Simulation summary

We ran r2SCAN+D3(BJ) on LaAu2ZnGa (I-4m2, #119) and found that its density of states within about 0.2 eV of the Fermi energy is 0.603 states/eV per atom.
When Hf4ZnC2P (P-6m2) is calculated with MS0, the formation energy is -0.80 eV/atom.
We ran optPBE-vdW on SrYCuSe3 (Cmcm, #63) and found that its orientationally averaged effective hole mass (harmonic average) is 0.468 mₑ.
When Ta2O5 (Pmmn) is calculated with DD-RSH-CAM, the calculated VBM–CBM gap is 4.45 eV. Measurements on Ta2O5 (phase not stated) find a band gap of 3.9 eV.
We ran GGA-PBEsol on La2Rh3Ni (R-3m, #166) (remark: without LO-TO splitting) and found that its top zone-centre optical mode is 256 cm⁻¹.
When K2NaSb (F-43m, #216) is calculated with GGA-PBEsol, the orientationally averaged effective hole mass (harmonic average) is 0.300 mₑ, the arithmetic mean of the Voigt and Reuss shear moduli is 8.32 GPa, the VRH-averaged elastic modulus E is 21.48 GPa, the elastic stiffness coefficient c11 is 24.04 GPa and the elastic stiffness coefficient c12 is 13.58 GPa.
When Ca3ZnV2O8 (R-3m, #166) is calculated with PBEsol+DMFT, the largest persistent d-electron local moment in the paramagnet is 0.962 μB and the maximum instantaneous local moment of a d shell is 1.528 μB.
We ran GGA-PBEsol on CsPbBr3 (I4/mcm, #140) (+1.6% equibiaxial strain in (110)) and found that its atomic volume is 40.1 Å3/atom. When unstrained CsPbBr3 (Pnma) is measured, the volume is 39.83 Å³/atom (diffraction).
We ran r2SCAN meta-GGA on PbSn2Se3 (P-3m1, #164) (remark: without LO-TO splitting) and found that its top zone-centre optical mode is 158 cm⁻¹.
When Re2GaC (P63/mmc, #194) is calculated with GGA-PBEsol (remark: without LO-TO splitting), the top zone-centre optical mode is 681 cm⁻¹.
When Tl2SnHg2Te4 (C2/m) is calculated with HISS+SOC, the conduction-band effective mass is 0.20 mₑ.
When Ca4Si2Se7S (Pm, #6) is calculated with r2SCAN meta-GGA, the static dielectric constant is 12.7.
When zinc-blende GaSb (F-43m) is calculated with PBEsol on HSE06 bands + SOC, the electron mobility averaged over all directions at 300 K is 48490 cm² V⁻¹ s⁻¹, the average electron mobility in the strained plane at 300 K is 48490 cm² V⁻¹ s⁻¹, the electron mobility μe normal to the strain plane at 300 K is 48490 cm² V⁻¹ s⁻¹, the directionally averaged hole mobility at 300 K is 962.4 cm² V⁻¹ s⁻¹, the in-plane averaged hole mobility μh (strained plane, T = 300 K) is 962.4 cm² V⁻¹ s⁻¹ and the hole mobility μh normal to the plane of strain at 300 K is 962.4 cm² V⁻¹ s⁻¹. In the lab, it shows an electron mobility of 4000 cm²/(V s) (sphalerite, 298 K) and a hole mobility of 1400 cm²/(V s) (cubic, 300 K).
When Ca2MgPd2 (Immm, #71) is calculated with HSEsol, the calculated VBM–CBM gap is 0.00 eV.
When Sn2F3Cl (Cmcm, #63) is calculated with r2SCAN meta-GGA, the calculated density is 4.334 g/cm3, the mean NN distance is 2.329 Å, the a is 4.162 Å and the unit cell dimension b is 13.84 Å.
We ran PET-OMAD-S (machine-learned potential) on InGa3AlP5 (R3m) and found that its B0 is 75 GPa.